DFT results

HSE06@PBE predicts that TlInB2O6 (R-3) (-1% biaxial strain in the (11-20) plane) has a calculated electronic band gap of 3.24 eV.
DFT-PBEsol predicts that Mn4Ir3PtSn4 (P-43m) (spins up-up-down-down) has a calculated electronic band gap of 0.00 eV.
DFT-HSE06 gives CsOsF6 (R-3m) (+1% uniaxial strain along [1-100]) a calculated electronic band gap of 3.65 eV.
TASK gives C6I2N4S2 (P21/c) (at 6 GPa) a calculated electronic band gap of 0.42 eV.
PBEsol+DMFT predicts that Ni5GaSe2 (I4/mmm) (-3% biaxial strain in the (001) plane) has a calculated electronic band gap of 0.00 eV.
DD-RSH-CAM gives ZnO (zinc(II) oxide) (P3m1) (-2.4% uniaxial strain along [11-20]) a calculated electronic band gap of 3.24 eV. In experiments on unstrained ZnO (P63mc), the band gap is 3.35 eV (300 K).
DFT-HSE06 predicts that Sr7Bi3O2 (I4/mmm) has a calculated electronic band gap of 0.00 eV.
DFT-PBEsol predicts that CsCl-type iron monoaluminide (+4.5% shear strain between [001] and [110]) has a calculated electronic band gap of 0.00 eV. When unstrained FeAl (Pm-3m) is measured, the band gap is 0 eV (metallic, no gap).
rMS-RPBEl gives In2BiS (R-3m) a calculated electronic band gap of 0.00 eV.
SCAN gives VTaMnGe (F-43m) a calculated electronic band gap of 0.00 eV.
DFT (LDA) gives Ca2ZnSeO6 (R3) (on the lattice of Ca2ZnWO6) a calculated electronic band gap of 1.10 eV.
DFT-HSE06 gives Cs2InH5 (P4/mmm) (+1% uniaxial strain along [110]) a calculated electronic band gap of 2.51 eV.